DFT results

## BaSnS2 in P21/c
r2SCAN+rVV10 results
unit-cell edge length a: 6.102 Å
lattice parameter b: 12.155 Å
unit-cell edge length c: 6.262 Å
unit-cell angle β: 97.26 deg
expt.: a = 6.092, b = 12.162, c = 6.246 Å (monoclinic, P21/c setting, powder XRD, on the paper's own axes)

## CuAlTe2 (copper aluminum ditelluride) in I-42d, after r2SCAN+rVV10 structural relaxation
PBE0 results
calculated smallest direct band-gap energy E_g,dir: 2.90 eV
expt.: band gap = 2.06 eV

## fergusonite LaNbO4 in C2/c
revPBE+D3 results
ε_inf: 4.63

## Ni3(BO3)2 (nickel orthoborate) in Pnnm
HSE06+D3 results
remark: D3 may have made this false
ε_s: 7.2

## YRh2 in Fd-3m, on the r2SCAN structure
RPA results
formation energy from the elements: -0.72 eV/atom
expt.: formation enthalpy = -196 kJ/mol, or -0.678 eV per atom (by direct-synthesis calorimetry)

## barium mercury selenide BaHgSe2 in Pmc21
optB86b-vdW results
formation energy from the elements: -1.19 eV/atom

## pyrite-type osmium diselenide
B3LYP results
calculated smallest direct band-gap energy E_g,dir: 1.38 eV

## smithsonite (zinc carbonate) in R-3c
revTPSS results
aggregate shear modulus: 54.8 GPa
E_iso: 144 GPa
Poisson's ratio of a randomly oriented polycrystal: 0.311
single-crystal elastic constant C11: 253 GPa
single-crystal elastic constant C12: 112 GPa
single-crystal elastic constant C13: 79.1 GPa

## zinc-blende copper(I) chloride, r2SCAN-optimized structure
HSE06 with spin-orbit coupling results
calculated smallest direct band-gap energy E_g,dir: 2.35 eV
expt.: band gap = 3.39 eV (γ)

## tetragonal barium carbide
r2SCAN results
unit-cell edge length a: 4.378 Å
unit-cell edge length c: 7.243 Å
expt.: a = 4.4, c = 7.06 Å (C11 type)

## YCd4O(BO3)3 in Cm
HSE06+D3 results
calculated smallest direct band-gap energy E_g,dir: 4.01 eV

## intermetallic HfAu2 in I4/mmm
LDA results
unit-cell edge length a: 3.498 Å
unit-cell edge length c: 8.589 Å
expt.: a = 3.527, c = 8.663 Å (MoSi2 type)

## TiOCl (titanium(III) oxychloride) in Pmmn
HSEsol results
atomic volume: 17.8 Å³ per atom
expt.: volume = 17.14 Å³/atom (diffraction)

## perovskite lanthanum rhodate
RPBE results
unit-cell edge length a: 5.899 Å
lattice parameter b: 7.993 Å
unit-cell edge length c: 5.566 Å
expt.: a = 3.94 Å (perovskite, only a listed, on the paper's own axes)

## MAX-phase Ti2AlN
vdW-DF-cx results
longitudinal sound velocity: 8.66 km/s
speed of sound (shear): 5.31 km/s
Debye temperature (Θ_D): 743 K
expt.: longitudinal speed of sound = 8.553 km/s (polycrystal, resonant ultrasound spectroscopy), transverse speed of sound = 5.328 km/s (polycrystal, resonant ultrasound spectroscopy), Debye temperature = 600 K (211 MAX phase, diffraction)

## double perovskite Ba2MgWO6 in Fm-3m
HSE06 results
remark: the highest polar mode's
zone-center transverse-optic mode frequency ω_TO: 595 cm⁻¹